Calculated properties

When La3SnSe3 [P4/nmm, no. 129] is calculated with r2SCAN+rVV10, the V/N is 28.5 Å^3/atom.
We ran DFT-r2SCAN on Hg2SnF6 [P-1, no. 2] and found that its calculated band-gap energy is 2.78 eV.
We ran r2SCAN+rVV10 on iron oxyhydroxide [R3m, no. 160] and found that its V/N is 9.2 Å^3/atom. Measurements on FeO(OH) (Cmc21) find a volume of 9.32 Å³/atom (diffraction).
We ran DFT-r2SCAN on OsO2F [C222_1, no. 20] and found that its crystal density is 8.85 g/cm^3, its formation energy with respect to competing phases is 37 meV/atom, its E_coh per atom is 5.00 eV/atom and its electronic density of states at the Fermi level N(E_F) is 0.10 per eV per atom.
We ran DFT-r2SCAN on perovskite-type GdRh3B and found that its maximum on-site magnetic moment is 7.06 μB, its magnetic polarization J is 1.00 T, its magnitude of the spin polarisation of the Fermi-level density of states is 15 % and its energetic preference for ferromagnetism over the lowest-lying alternative ordering is 15 meV per magnetic atom. As measured, it has a saturation moment per atom of 1.384 μB (cubic perovskite, powder, in a saturating field, SQUID magnetometry).
We ran DFT-r2SCAN on sodium niobate [Fddd, no. 70] and found that its net magnetic moment μ is 0.00 μB/atom.
We ran r2SCAN+rVV10 on CsAuO [Cmcm, no. 63] and found that its V/N is 29.1 Å^3/atom. When CsAuO (I4/mmm) is measured, the volume is 26.54 Å³/atom (diffraction).
When Mn2Be2Al [I4/mmm, no. 139] is calculated with DFT-r2SCAN, the formation energy per atom is 0.15 eV/atom.
When SrFe2O4 [C2/m, no. 12] is calculated with DFT-r2SCAN, the V/N is 14.4 Å^3/atom. In the lab, SrFe2O4 (P21/c) shows a volume of 14.32 Å³/atom (diffraction).
When KCrBr3 [Pnma] is calculated with DFT-HSE06, the calculated band-gap energy is 2.43 eV.
When LiLaPtSn [P6_3mc, no. 186] is calculated with DFT-PBE, the net magnetic moment μ is 0.00 μB/atom.
When HfFeCo4Sn2 [R-3m, no. 166] is calculated with DFT-r2SCAN, the net magnetic moment μ is 1.00 μB/atom.